{"formula": "LiRuGa2", "sg": "Fm-3m, no. 225", "xc": "r2SCAN meta-GGA", "formation energy from the elements [eV/atom]": -0.36}
{"formula": "Ca2CrF6", "sg": "Pmma", "xc": "r2SCAN+U", "formation energy from the elements [eV/atom]": -3.67}
{"formula": "Lu2MoO6", "sg": "I-42m, no. 121", "xc": "r2SCAN meta-GGA", "formation energy from the elements [eV/atom]": -3.09}
{"formula": "KAgCrO4", "sg": "P-3m1", "xc": "r2SCAN+U", "formation energy from the elements [eV/atom]": -1.54}
{"formula": "CeNiGe", "sg": "P63/mmc", "xc": "r2SCAN meta-GGA", "formation energy from the elements [eV/atom]": -0.75}
{"formula": "La2Sb", "sg": "I4/mmm", "xc": "r2SCAN+rVV10", "formation energy from the elements [eV/atom]": -1.09, "experiment": "formation enthalpy -293.8 kJ/mol, or -1.015 eV/atom (300 K, direct-reaction isoperibol calorimetry)"}
{"formula": "Gd2Re2Ge2C", "sg": "C2/m", "xc": "r2SCAN meta-GGA", "formation energy from the elements [eV/atom]": -0.56}
{"formula": "MnNbI6", "sg": "C2, no. 5", "xc": "r2SCAN+U+rVV10", "formation energy from the elements [eV/atom]": -0.65}